PBE+D4 run on H2O (water) (No. 102) (remark: doubtful: it includes the strain energy of another functional's geometry) finished: energy difference ΔE with respect to the C2221 phase = 8.44 meV per atom
DFT (PBE) run on cubic perovskite potassium magnesium trifluoride (No. 221) finished: Voigt–Reuss–Hill shear modulus = 43.16 GPa, VRH-averaged elastic modulus E = 106.5 GPa, second-order elastic constant C11 = 122.8 GPa, second-order elastic constant C12 = 38.71 GPa, second-order elastic constant C44 = 43.92 GPa, isotropic Poisson ratio (VRH) = 0.234; vs observed: shear modulus = 48.8 GPa, C11 = 138.5 GPa (298 K, ultrasonic pulse superposition), C12 = 44.1 GPa (298 K, ultrasonic pulse superposition), C44 = 50 GPa (298 K, ultrasonic pulse superposition), Poisson's ratio = 0.234 (perovskite, single crystal, 298 K, Hill average of single-crystal constants, ultrasonic pulse)
GW (G₀W₀@PBE) run on tetragonal PbTiO3 (P4mm) finished: calculated lowest direct band-gap energy E_dir = 3.791 eV
DFT (PBE) run on GeSi3 (Cm), +2% uniaxial strain along [001] finished: unit cell dimension a = 10.85 angstrom, unit-cell parameter b = 3.898 angstrom, c lattice constant = 13.17 angstrom, calculated density = 2.806 g/cm³, average nearest-neighbor distance ⟨dNN⟩ = 2.384 angstrom, shortest Ge nearest-neighbour distance = 2.390 angstrom
DFT (PBE) run on zincblende cadmium sulphide (No. 216), under biaxial strain of -1% in the (001) plane finished: average volume per atom = 25.9 Å³/atom; vs observed: unstrained CdS (F-43m): volume = 24.81 Å³/atom (diffraction)
PBE+D3 run on wurtzite aluminum arsenide (remark: without LO-TO splitting) finished: highest optical phonon frequency at Γ = 358 cm⁻¹; vs observed: AlAs (zinc blende, F-43m): highest zone-centre phonon = 363 cm⁻¹ (Raman)
revTPSS run on Pt (Fm-3m) finished: density of states within about 0.2 eV of the Fermi energy = 1.764 states/eV per atom, mean Fermi velocity ⟨vF⟩ = 4.288 10⁵ m/s, Voigt–Reuss–Hill shear modulus = 67.66 GPa, VRH-averaged elastic modulus E = 188.4 GPa, second-order elastic constant C11 = 357.3 GPa, second-order elastic constant C12 = 257.8 GPa; vs observed: shear modulus = 61 GPa (fcc, commercial purity), Young's modulus = 168 GPa (isotropic), C11 = 347 GPa (fcc), C12 = 250.7 GPa (fcc, 298 K)
hybrid DFT (HSE06) run on HfSnO4 (No. 65), under biaxial strain of -1% in the (001) plane finished: calculated energy band gap = 4.18 eV
DFT (PBEsol) run on Ta4WMo3N8 (C2/m), +2.25% biaxial strain in the (010) plane finished: density of states within about 0.4 eV of the Fermi energy = 0.423 states/eV per atom, elastic strain energy = 21.73 meV per atom, average in-plane stress (tensile positive) = 14.57 GPa
DFT (r2SCAN) run on rutile manganese difluoride (No. 136) finished: enthalpy of formation = -2.91 eV per atom; vs observed: formation enthalpy = -189 kcal/mol (single crystal, 298 K)
GFN1-xTB (tight binding) run on SnSi3 (No. 115) finished: average volume per atom = 24.1 Å³/atom
DFT (PBE) run on In5GaAlN7 (R3m) (remark: without LO-TO splitting) finished: highest optical phonon frequency at Γ = 733 cm⁻¹
PET-OMAD-S+D3(BJ) (machine-learned potential) run on GaAlSb2 (R3m) finished: minimum optical phonon frequency ω_min at the Γ point (imaginary modes negative) = 42.53 cm⁻¹
PET-OMat-S (machine-learned potential) run on fluorite-type CoSi2 (Fm-3m), -1% biaxial strain in the (001) plane finished: average volume per atom = 12.7 Å³/atom; vs observed: unstrained CoSi2 (Fm-3m): volume = 12.87 Å³/atom (diffraction)
DFT (PBE) run on InAlN2O8 (No. 5) finished: average volume per atom = 11.7 Å³/atom
DFT (PBE) run on Ba2NbSnO6 (No. 123), 5 GPa finished: unit cell dimension a = 4.141 angstrom, c lattice constant = 8.283 angstrom, calculated density = 6.808 g/cm³, average nearest-neighbor distance ⟨dNN⟩ = 2.211 angstrom, shortest Nb nearest-neighbour distance = 1.971 angstrom, longest Nb–neighbour distance in the first coordination sphere = 2.070 angstrom
PBEsol0 run on WMoSe4 (No. 187), under biaxial strain of -0.8% in the (0001) plane finished: calculated lowest direct band-gap energy E_dir = 2.616 eV; vs observed: unstrained WMoSe4 (alloy, P63/mmc): smallest direct gap = 1.56 eV (optical absorption at room temperature)
DFT (PBEsol) run on CdSn3O4, nanosheet, uniaxially strained in-plane by +2%, normal to a shortest lattice vector, remaining dimensions unchanged finished: average nearest-neighbor distance ⟨dNN⟩ = 2.213 angstrom, thickness d from the bottommost to the topmost atom = 2.228 angstrom, shortest Cd nearest-neighbour distance = 2.193 angstrom, longest Cd–neighbour distance in the first coordination sphere = 2.193 angstrom
r2SCAN+rVV10 run on NaMoN3 (Pm-3m) (remark: doubtful) finished: density of states within about 0.2 eV of the Fermi energy = 0.564 states/eV per atom
rev-vdW-DF2 run on Li2RhGa (No. 216) finished: calculated energy band gap = 0.00 eV
PET-OMat-S (machine-learned potential) run on ZrWMo2N4 (P-3m1), +1.2% biaxial strain in the (0001) plane finished: average volume per atom = 10.8 Å³/atom
DFT (PBEsol) run on rocksalt strontium sulphide finished: enthalpy of formation = -2.19 eV per atom; vs observed: formation enthalpy = -452.6 kJ/mol (298 K)
HSE06@PBE run on GaAlN2 (Pmn21), -0.8% biaxial strain in the (001) plane finished: calculated energy band gap = 4.10 eV
DFT (r2SCAN) run on CoNiAl2 (No. 4), 9 GPa finished: calculated energy band gap = 0.00 eV